compound, symmetry, system, observed, functional, cell volume per atom [Å3/atom]
As1 Bi1 La3 Sb1, "C2/c, no. 15", -, -, r²SCAN+SOC, 33.9
Au1 Cu1 Si2 Sr1, "F222, no. 22", -, -, HSE12s, 18.7
Cs2TiCl6 (cesium hexachlorotitanate), "P-3m1, no. 164", -, Cs2TiCl6 (Fm-3m): volume 29.64 Å³/atom (diffraction), PET-OMat-S (machine-learned potential), 32.3
NbPt2, Immm, -, volume 15.60 Å³/atom (diffraction), MS-PBEl, 15.5
S4 Sn1 Zn3, "P4/mmm, no. 123", -, -, LDA, 17.4
Mo1 Ta1, "C2/m, no. 12", -, -, PBEsol, 16.4
Pd3 Pt1 S4, "Fmmm, no. 69", -, -, PET-OMAD-S (machine-learned potential), 18.3
F8 Mg1 Nb1 O2 V1, "Cm, no. 8", under uniaxial strain of +2.4% in the [100] direction, -, r²SCAN+rVV10, 14.7
Al9 Mo2 Ti1, "Fmmm, no. 69", -, -, HSE06, 15.0
In1 P1 S1 Se3, "P1, no. 1", -, -, PBEsol, 26.4
Au5 Rb1, "P6/mmm, no. 191", -, volume 21.30 Å³/atom (diffraction), r²SCAN+SOC, 21.8
Be3 Mg1 S3 Se1, "P3m1, no. 156", -, -, PBEsol, 16.9